DFT results

HgK2SiSe4 (I-42m), -1.2% axial strain in the [001] direction | mBJ | calculated direct band gap 2.656 eV
CsInBr2 (R-3m), +1.5% biaxial strain in the (0001) plane | mBEEF | calculated direct band gap 3.524 eV
BaKSb (F-43m) | r2SCAN | calculated direct band gap 1.611 eV
Zn3Be2S4Se (I-4m2), sheared by +3.6% between the [100] and [001] axes | HSE06 | calculated direct band gap 3.853 eV
SrNa2I4 (C2/m) | DD-r2SCANH | calculated direct band gap 6.097 eV
CaIrO3-type MgSiO3 | r2SCAN+D3(BJ) | calculated direct band gap 6.066 eV; vs expt.: MgSiO3 (enstatite, Pbca): band gap 8.8 eV (300 K, normal-incidence specular reflectance)
CdBaBO3F (P-6), in the BaZnBO3F lattice | MS1 | calculated direct band gap 4.233 eV
TlNaS (P3m1) | HSE06 | calculated direct band gap 2.226 eV | harmonic average of the effective mass of holes over crystal directions 0.786 m_0 | VRH shear modulus G 4.86 GPa | Young's modulus (Voigt–Reuss–Hill average) 12.53 GPa | elastic stiffness c11 26.32 GPa | elastic stiffness c12 6.60 GPa
Mg5CdS2Se2Te2 (P1) | HSE06 | calculated direct band gap 2.657 eV
MgZn2O3 (Imm2) | HSE06 | calculated direct band gap 3.192 eV; vs expt.: MgZn2O3 (alloy, P63mc): band gap 3.99 eV (film, optical transmission)
PbCsO6I (P312), 10 GPa | revPBE0 | calculated direct band gap 4.215 eV
CsAcSe2 (P63/mmc), +1.6% biaxial strain in the (11-20) plane, other dimensions held | PBE0 | calculated direct band gap 4.197 eV
La2H2ClI3 (P3m1) | DD-PBE0 | calculated direct band gap 4.809 eV
Mg3GeTe4 (I-42m) | WC | calculated direct band gap 1.613 eV
SnAl6ZnN8 (P-42m) | mBJ | calculated direct band gap 2.938 eV
ScHOSe (P2_1/m), in the YHOSe lattice | HSE06 | calculated direct band gap 2.949 eV
BeNaAs (P4/nmm) | PBEsol | calculated direct band gap 1.314 eV
Ca2MgNP (P4/mmm) | HSE06 | calculated direct band gap 0.325 eV
WBa2O5 (Pnma), +3% axial strain in the [001] direction | r2SCAN-L | calculated direct band gap 3.045 eV; vs expt.: unstrained WBa2O5 (Pnma): band gap 3.9 eV (powder, UV-vis diffuse reflectance)
ordered AuAlS0.5Se1.5 (C2) | LDA (VWN) | calculated direct band gap 1.960 eV
ordered Mg0.5Zn0.5S (I-42d), 2 GPa | TASK | calculated direct band gap 4.929 eV
ordered Zn0.5Cd0.5Ga2O4 (C2/m) | GW (G0W0 from PBEsol) | calculated direct band gap 2.574 eV
AlBN2 (P3m1), 6 GPa | HSE06 | calculated direct band gap 6.790 eV
ZnRb2Cl4 (I4/mmm) | rSCAN | calculated direct band gap 4.208 eV
AuCs (P-6m2) | HSE06 | calculated direct band gap 2.593 eV
Ag3CuNa2Cl6 (C2) | ωB97X | calculated direct band gap 7.418 eV
PbLiCsF6 (P312) | PBEsol+D3 | calculated direct band gap 3.868 eV
MgCdSSe (Pmm2), +0.8% biaxial strain in the (010) plane | BLYP+D3 | calculated direct band gap 1.833 eV
zinc-blende BeS (F-43m), (001) biaxial strain, ε = -3% | rSCAN | calculated direct band gap 6.019 eV
CaCs2Cl2I2 (I4/mmm), -1.5% axial strain in the [100] direction | B3PW91 | calculated direct band gap 5.823 eV
CrNiF6 (R-3), in the NiMoF6 lattice | HSE06 | calculated direct band gap 2.846 eV | largest local magnetic moment (spin contribution) 1.832 Bohr magnetons
Zn2MgS2Te (Imm2), -2.4% axial strain in the [100] direction | r2SCAN | calculated direct band gap 1.659 eV